Calculated properties

crystal  space group  system  experimental value  theory  remark  workfunction [eV]
ZnSiCS  R3m  (11-20) surface, 4.9 Å film  -  DFT-PBEsol  -  4.66
NaTl-type NaIn  -  (001) face, 5.6 Å thick film  -  DFT-PBE  -  3.08
TiNbN$_{2}$  No. 156  (11$\bar{2}$0) face, 4.8 Å thick film  -  DFT-PBE  -  3.46
fcc Tc  -  (001) face, 3.9 Å thick film  Tc (P63/mmc): work function 4.88 eV (polycrystal)  PBE+rVV10L  -  4.30
HfTiN  Cmmm  (100) surface, 13.9 Å film  -  DFT-PBEsol  -  3.64
NiAl  No. 166  (11$\bar{2}$0) face, 6.8 Å thick film  NiAl (CsCl structure (B2), Pm-3m): work function 4.81 eV ((110) face, photoemission low-energy cutoff)  DFT-r2SCAN  -  4.37
Pb2Sn2Se5S  -  sheet  -  rev-vdW-DF2  doubtful  6.15
monoclinic CoGe  C2/m  (100) surface, 11.4 Å film  -  DFT-PBEsol  -  4.57
HfNbCN  No. 160  (11$\bar{2}$0) face, 6.4 Å thick film  -  DFT-PBEsol  -  3.39
ZrSi$_{2}$  No. 70  (001) face, 8.9 Å thick film  ZrSi2 (Cmcm): work function 3.9 eV  DFT-PBE  -  3.32
Ba$_{2}$TiNbS$_{6}$  No. 164  (10$\bar{1}$0) face, 11.7 Å thick film  -  WC  -  3.61
Au3AgIn  P3m1  (11-20) surface, 6.9 Å film  -  DFT (LDA)  -  4.91
ordered WGe$_{0.5}$Si$_{1.5}$  No. 65  (010) face, 7.9 Å thick film  -  DFT-PBE  -  4.43
rock-salt HfN  No. 225  (110) face, 12.7 Å thick film  HfN (Fm-3m): work function 3.7 eV  r2SCAN+SOC  -  3.65
TaW  -  (100) film, about 8 Å thick, with Ti for the outermost Ta  -  DFT-PBE  -  3.75
BeZrB  -  slab cut parallel to the (11$\bar{2}$0) plane, slab thickness of about 8 Å, surface indexed in the ordered cell  -  DFT (LDA)  -  4.03